DFT results

lithium niobium oxide (LiNbO3) (space group P2_1/c, #14), uniaxially strained by +2% along [010] by PET-OMat-S (machine-learned potential) => cell volume per atom 13 A^3/atom; vs expt.: unstrained LiNbO3 (R3c): volume 10.61 Å³/atom (293 K, diffraction)
sodium potassium sulfide (Na2KS3) (space group Amm2, #38), uniaxially strained by +1.5% along [100] by vdW-DF-cx => mh* (harmonic average over directions) 1.427 m_e
intermetallic NiCu2Al (space group Cmmm, #65), (010)-plane biaxial strain: +3% by PBE => cell volume per atom 12 A^3/atom
2H-SiC (space group P63mc), +2.25% shear strain between [1-100] and [0001] by GFN1-xTB (tight binding) => mh* (harmonic average over directions) 1.046 m_e, strain energy 1.919 meV/atom, shear stress 2.415 GPa; vs expt.: unstrained SiC (6H, P63mc): hole mass 1 m_e (single overall value)
ordered BaZr0.5Ti0.5O3 (space group Pmm2, #25) by r2SCAN => maximum first-shell Ba–neighbour separation r_max 3.005 Å
cesium calcium hydride (CsCaH3) (space group Pm-3m, #221), (111)-plane biaxial strain: +1% by PBEsol => conduction-band effective mass 0.43 m_e
ordered Ta0.5Nb0.5Si (space group R-3m, #166), under 5 GPa by PBEsol => cell volume per atom 16 A^3/atom
ordered Ga0.75Al0.25As (space group R3m, #160), uniaxially strained by +1% along [1-100] by PBEsol => length of lattice vector a 4.032 Å, lattice constant c 39.16 Å, mass density 4.872 g/cm^3, average nearest-neighbor distance ⟨dNN⟩ 2.453 Å, shortest bond length from Ga to its first coordination sphere 2.449 Å, maximum first-shell Ga–neighbour separation r_max 2.465 Å